First-principles data

According to r2SCAN+rVV10, CrO6TeTm (#163) (remark: 4f moments left out) has a maximum magnetic moment on an individual atom of 2.39 μ_B, a volume magnetization μ_0M of 0.00 T and a min(E_non-FM) − E_FM of -9 meV per magnetic atom.
According to spin-polarised G0W0@HSE06 (with PBE+U's spin-orbit coupling added), orthorhombic chromium vanadate has a splitting between majority- and minority-spin CBMs (HSE06-based G0W0, SOC included) of 0.00 eV, a fundamental gap from one-shot GW on top of HSE06 including spin–orbit effects of 4.17 eV and an onset of unoccupied d states measured from E_C (G0W0+SOC, HSE06 starting point) of 0.00 eV.
At the r2SCANh level, copper hydroxyfluoride (#14) shows an atomic volume of 9.0 Å3/atom. In experiments on it, the volume is 9.87 Å³/atom (diffraction).
According to r2SCAN+rVV10, BaSSe3Ta2 (#35) has a bulk elastic modulus of 75 GPa.
According to r2SCAN, CmHfTa3C5 (#11) has an atomic volume of 12.2 Å3/atom.
At the PBE level, LiAg3Te2 (P21) shows a formation energy from the elements of -0.29 eV per atom.
At the r2SCAN+rVV10 level, 1T-CCl2Gd2 (#164) (remark: the magnetic order is undecided) shows a total magnetic moment per atom of 0.00 Bohr magnetons per atom.
According to DD-r2SCANH with spin-orbit coupling, H4NiSr2 (#15) has a calculated band gap E_g of 2.16 eV.
At the r2SCAN level, ordered Rb0.75Li0.25SbO3 (#143) shows a total magnetic moment per atom of 0.00 Bohr magnetons per atom.
According to r2SCAN, CdRhZr2 (#225) has a total magnetic moment per atom of 0.00 Bohr magnetons per atom.
According to r2SCANh, manganese(III) fluoride (#12) has an atomic volume of 11.8 Å3/atom. Experiment gives MnF3 (C2/c) a volume of 12.55 Å³/atom (diffraction).
According to r2SCAN+rVV10, AsCsMn2S (#63) has an atomic volume of 25.0 Å3/atom.